DFT results

Heusler YCu2In
functional: DFT (PBEsol)
bulk modulus: 98 GPa

Cd4Se3S (Cm, monoclinic)
functional: PET-OMAD-S (machine-learned potential)
bulk modulus: 53 GPa

CdZnSe2 (P3m1, trigonal)
functional: DFT (PBEsol)
bulk modulus: 56 GPa

α-MoB2 (P6/mmm), at 10 GPa
functional: DFT (PBEsol)
bulk modulus: 360 GPa
measured: MoB2 (P6/mmm): bulk modulus 317 GPa (powder, synchrotron XRD in a diamond anvil cell to 32.1 GPa)